DFT results

Calculations on Ba2ScO3F in P4/nmm (-1.6% uniaxial strain along [001]) with r2SCAN meta-GGA (remark: without LO-TO splitting) yield a highest optical phonon frequency at Γ of 607 1/cm.
Calculations on MoNi in Pmma (on the lattice of MoPt) with HSE06 hybrid DFT (remark: without LO-TO splitting) yield a highest optical phonon frequency at Γ of 162 1/cm.
Calculations on Sn₄Ge₇Si in P3m1 (-1% biaxial strain in the (0001) plane) with MACE-MPA-0 (machine-learned potential) (remark: without LO-TO splitting) yield a highest optical phonon frequency at Γ of 321 1/cm.
With DFT (PBEsol), we obtain for K₂SrSnS₄ in I-42m (-1.5% biaxial strain in the (001) plane) (remark: without LO-TO splitting) a highest optical phonon frequency at Γ of 324 1/cm.
With r2SCAN meta-GGA, we obtain for ordered BaHf₀.₅Zr₀.₅O₃ in P4/mmm (-0.8% biaxial strain in the (001) plane) (remark: without LO-TO splitting) a highest optical phonon frequency at Γ of 811 1/cm.
With DFT (PBEsol), we obtain for NaMoCl₆ in R-3 (+2% uniaxial strain along [0001]) (remark: without LO-TO splitting) a highest optical phonon frequency at Γ of 360 1/cm.
With PET-OMat-S (machine-learned potential), we obtain for MgHfIrAl in F-43m (remark: without LO-TO splitting) a highest optical phonon frequency at Γ of 326 1/cm.
Calculations on PbZnBr₂I₂ in C2/m with rVV10 (remark: without LO-TO splitting) yield a highest optical phonon frequency at Γ of 137 1/cm.
Calculations on In₅Ga₂As₃Bi₄ in R3m with DFT (PBEsol) (remark: without LO-TO splitting) yield a highest optical phonon frequency at Γ of 228 1/cm.
With PET-MAD-S 1.6+D3(BJ) (machine-learned potential), we obtain for SrCa2NAs in P4/mmm (remark: without LO-TO splitting) a highest optical phonon frequency at Γ of 357 1/cm.
With r2SCAN meta-GGA, we obtain for Zr8Co2NiPd in P422 (remark: without LO-TO splitting) a highest optical phonon frequency at Γ of 206 1/cm.
Experimentally, N2 (Pa-3) at ambient pressure has a highest zone-centre phonon of 2328 cm⁻¹ (Raman). With CHGNet 0.3.0+D3(BJ) (machine-learned potential), we obtain for N in P4₂/mnm (at 2 GPa) (remark: without LO-TO splitting) a highest optical phonon frequency at Γ of 2399 1/cm.
With DFT (PBEsol), we obtain for Ti₄AlC₂Se in P-6m2 (remark: without LO-TO splitting) a highest optical phonon frequency at Γ of 636 1/cm.
With r2SCAN meta-GGA, we obtain for ordered In₀.₆Ga₀.₂Al₀.₂P in Cm (remark: without LO-TO splitting) a highest optical phonon frequency at Γ of 423 1/cm.
With r2SCAN meta-GGA, we obtain for ordered ScMg₀.₂₅Zn₀.₇₅Sn in Imm2 (remark: without LO-TO splitting) a highest optical phonon frequency at Γ of 319 1/cm.
With DFT-LDA, we obtain for B8 MgTe (+4.5% shear strain between [1-100] and [11-20]) (remark: without LO-TO splitting) a highest optical phonon frequency at Γ of 311 1/cm.